Rb2KAsClF5 (I4mm, No. 107) was studied in PBEsol, where its volume equals 24.0 Å³ per atom.

Experimentally, Ti2N (I41/amd) has a volume of 12.58 Å³/atom (diffraction). Within SevenNet-l3i5 (machine-learned potential), δ′-Ti2N is found to have a volume of 12.8 Å³ per atom.

BaFe2PAs (I4mm) was studied in PBEsol, where its volume equals 18.1 Å³ per atom.

In the lab, CaCr2O4 (Pmmn) shows a volume of 11.79 Å³/atom (diffraction). Within rigid-ion Morse (force field), CaCr2O4 (Fd-3m) is found to have a volume of 12.2 Å³ per atom.

Within optB88-vdW, Ni2AlSb (Pmn21, No. 31) (remark: doubtful: it relaxed to a cell whose proportions differ from the given one's by over 8%) is found to have a volume of 15.5 Å³ per atom.

Al2PAs (P3m1) was studied in PET-MAD-S 1.6 (machine-learned potential), where its volume equals 21.7 Å³ per atom.

As measured, NiO (Fm-3m) has a volume of 9.11 Å³/atom (diffraction). Within rigid-ion Morse (force field), rock-salt NiO (remark: not the ground state) is found to have a volume of 9.2 Å³ per atom.

CoTe (P63/mmc) was studied in PBEsol, where its volume equals 16.7 Å³ per atom.

Within PBEsol, ordered Cd0.5Hg0.5ZrS3 (R32, No. 155) is found to have a volume of 22.1 Å³ per atom.

GeSiN2O (Cc, No. 9) was studied in SevenNet-l3i5 (machine-learned potential), where its volume equals 13.1 Å³ per atom.

Within PBE, LaSH (P4/nmm, No. 129) is found to have a volume of 18.2 Å³ per atom.

ε-CoSi was studied in r²SCAN, where its volume equals 10.5 Å³ per atom.

ScNbSi4 (Amm2, No. 38) was studied in SevenNet-l3i5 (machine-learned potential), where its volume equals 15.9 Å³ per atom.

Ti2WNbSi4 (Pmm2, No. 25) was studied in vdW-DF-C09, where its volume equals 14.9 Å³ per atom.

CdZnAsI (R3m, No. 160) was studied in PET-MAD-S 1.6 (machine-learned potential), where its volume equals 30.9 Å³ per atom.

When GaAs (F-43m) is measured, the volume is 22.59 Å³/atom (diffraction). Within GFN1-xTB (tight binding), zinc-blende GaAs (F-43m) is found to have a volume of 24.1 Å³ per atom.

Y3FeCu (P63/m, No. 176) was studied in MACE-MPA-0 (machine-learned potential), where its volume equals 23.4 Å³ per atom.

Within PBEsol, CoAlO3 (R-3) is found to have a volume of 8.6 Å³ per atom.

Within PET-OMat-S (machine-learned potential), ordered In1.5Ga0.5O3 (R3, No. 146) is found to have a volume of 12.4 Å³ per atom.

When Fe2As (P4/nmm) is measured, the volume is 13.10 Å³/atom (diffraction). Fe2As (P-62m, No. 189) was studied in PBE, where its volume equals 12.6 Å³ per atom.

Si9Ge3N16 (P1) was studied in LDA, where its volume equals 10.8 Å³ per atom.

CuPt-ordered Ga2AsSb (R3m) was studied in PBE, where its volume equals 27.0 Å³ per atom.

In experiments on Si2N2O (Cmc21), the volume is 11.81 Å³/atom (diffraction). sinoite (Si2N2O) was studied in MACE-MPA-0 (machine-learned potential), where its volume equals 12.2 Å³ per atom.

Within MS2, Si2GeC (P-4m2, No. 115) is found to have a volume of 15.1 Å³ per atom.

ordered Ta0.5Nb0.5OS (Cm, No. 8) was studied in PBE+D3(BJ), where its volume equals 15.9 Å³ per atom.

Within PET-OMAD-S (machine-learned potential), CsRbSnBr3I3 (C2, No. 5) is found to have a volume of 38.6 Å³ per atom.

Within PBE+D3(BJ), ordered W1.5Mo0.5SO3 (Cm, No. 8) is found to have a volume of 13.3 Å³ per atom.

ordered Cd0.5Zn0.5Se0.25Te0.75 (R3m, No. 160) was studied in SevenNet-l3i5 (machine-learned potential), where its volume equals 31.3 Å³ per atom.

When Hf3N4 (I-43d) is measured, the volume is 10.75 Å³/atom (diffraction). Within PET-OMat-S+D3(BJ) (machine-learned potential), Hf3N4 (Fd-3m) is found to have a volume of 13.1 Å³ per atom.

CoNi3Si4 (Pm) was studied in r²SCAN, where its volume equals 11.8 Å³ per atom.

Within r²SCAN, LiSc2Pt (Fm-3m, No. 225) is found to have a volume of 17.9 Å³ per atom.

ordered BaZr0.5Ti0.5O3 (Fm-3m, No. 225) was studied in PBE, where its volume equals 14.0 Å³ per atom.